DFT results

SiTeY2 [P4/mmm]; r2SCAN+SOC; density of electronic states g(E) within roughly 0.2 eV on either side of the Fermi level: 0.222 states/eV per atom; average band velocity magnitude at EF: 5.091 10⁵ m/s
KLi2P [Fm-3m]; DFT (PBEsol); Young's modulus (Voigt–Reuss–Hill average): 20.42 GPa; Poisson's ratio νH in the Hill approximation: 0.401
GeO5Y2 [Cmc21], +2% equibiaxial strain in (001), other strain components zero; r2SCAN meta-GGA; calculated energy gap: 2.93 eV
zinc blende CdTe [F-43m], shear strain of +1.5% between the [001] and [110] directions; MN15; calculated lowest direct band-gap energy E_dir: 2.373 eV; E_strained − E_unstrained: 0.425 meV atom⁻¹; shear stress component: 0.271 GPa; vs experiment: unstrained CdTe (F-43m): band gap 1.47 eV (direct)
LiNbO3-type ZnSnO3 [R3c]; r2SCAN+D3(BJ)-ATM; volume: 11.2 Å3/atom
ZrRuTe [F-43m]; N12; lowest zone-center optical phonon frequency (negative if imaginary): 188.6 cm⁻¹; signed birefringence (nε − nω): 0.000
ordered Cs0.5Na0.5LiSnS2 [Cm]; DFT (PBEsol); lowest zone-center optical phonon frequency (negative if imaginary): 15.66 cm⁻¹; average electronic part of the relative permittivity: 5.272; polarization-averaged long-wavelength refractive index: 2.296
Sn2TeSe4S2 [C2]; DFT-LDA; calculated lowest direct band-gap energy E_dir: 1.178 eV
Mg3Se7Zn4 [R3]; DFT (PBEsol); harmonic average of the effective mass of holes over crystal directions: 0.329 m0; G_VRH: 21.19 GPa; Young's modulus (Voigt–Reuss–Hill average): 56.52 GPa; elastic modulus C11: 90.32 GPa; elastic modulus C12: 42.34 GPa
F6KLaSn [P3]; PET-MAD-S 1.6 (machine-learned potential); lowest zone-center optical phonon frequency (negative if imaginary): 54.61 cm⁻¹
Zr2O [P-3m1]; DFT-LDA; density of electronic states g(E) within roughly 0.2 eV on either side of the Fermi level: 0.335 states/eV per atom; average band velocity magnitude at EF: 4.478 10⁵ m/s
ordered KLiSe0.5Te0.5 [P4mm]; HSE06 hybrid DFT (remark: doubtful); harmonic average of the effective mass of holes over crystal directions: 0.730 m0
trirutile MgO6Ta2, -3% biaxial strain parallel to (001); DFT (PBEsol) (remark: without LO-TO splitting); maximum zone-center phonon frequency (no LO-TO splitting): 918 cm⁻¹
Al2InN3 [P3m1], +0.75% biaxial strain parallel to (10-10); r2SCAN meta-GGA; total (electronic + ionic) dielectric constant: 9.7
NTaV2 [C2/m]; MACE-MPA-0 (machine-learned potential); lowest zone-center optical phonon frequency (negative if imaginary): 94.94 cm⁻¹
K4H2O2BrCl [Pm]; DFT (PBEsol); calculated energy gap: 3.69 eV
InO6Y3 [R3]; r2SCAN meta-GGA; volume: 14.1 Å3/atom
Zn4S3Te [R3m], -1.5% uniaxial strain along [0001]; vdW-DF3-opt2; calculated energy gap: 0.26 eV
Ca4FeMnN4 [Cm]; r2SCAN meta-GGA (remark: not the ground state; doubtful); aggregate shear-wave velocity VS: 3.676 km/s; ΘD (elastic): 488.2 K
tetragonal GeO2, +2% uniaxial strain parallel to [001]; QSGW; calculated energy gap: 5.00 eV; vs experiment: unstrained GeO2 (rutile, P42/mnm): band gap 4.68 eV (10 K, optical absorption)
Ag2BiBr3Cl3Na [P1]; DFT (PBEsol) (remark: doubtful); harmonic average of the effective mass of holes over crystal directions: 1.524 m0
HfN6Ti4V [P4/mmm]; DFT (PBEsol); bulk elastic modulus: 293 GPa
CuY [P63/mmc]; r2SCAN meta-GGA; formation energy: -0.09 eV/atom; vs experiment: CuY (Pm-3m): formation enthalpy -39 kJ/mol, or -0.2 eV/atom
H3OI [R3m]; DFT-LDA (remark: doubtful: it relaxed to a cell whose proportions differ from the given one's by over 8%); formation energy: -0.97 eV/atom
cristobalite-type BAsO4 [I-4], +1.2% biaxial strain in the (110) plane; PET-MAD-S 1.6 (machine-learned potential); lowest zone-center optical phonon frequency (negative if imaginary): 206.0 cm⁻¹; average κL at room temperature: 41.91 W m⁻¹ K⁻¹; κL perpendicular to c at room temperature: 43.89 W m⁻¹ K⁻¹; lattice contribution to the c-axis thermal conductivity at room temperature: 37.96 W m⁻¹ K⁻¹; mean phonon thermal conductivity κph at room temperature, excluding phonon-isotope scattering: 42.04 W m⁻¹ K⁻¹
BIn2LaRu2 [P4/mmm]; PET-OMat-S (machine-learned potential); formation energy: -0.34 eV/atom
CuIr2Zn [P4mm]; DFT (PBEsol); volume: 13.3 Å3/atom
Li7TaO6 [R3], +1.2% uniaxial strain along [0001]; QSGW; calculated lowest direct band-gap energy E_dir: 8.392 eV
FOTb [P4/nmm]; PBEsol+SOC; density of electronic states g(E) within roughly 0.2 eV on either side of the Fermi level: 2.281 states/eV per atom; largest local magnetic moment (spin contribution): 5.760 μ_B; maximum absolute local orbital moment: 1.663 μ_B
AlBiO4 [Cmcm]; HSE06 hybrid DFT; formation energy: -1.54 eV/atom
CoPt4 [I4/m]; rVV10; volume: 15.4 Å3/atom
B2CoFe [Imm2], at the lattice parameters of FeRuB2; HSE06 hybrid DFT; calculated energy gap: 0.00 eV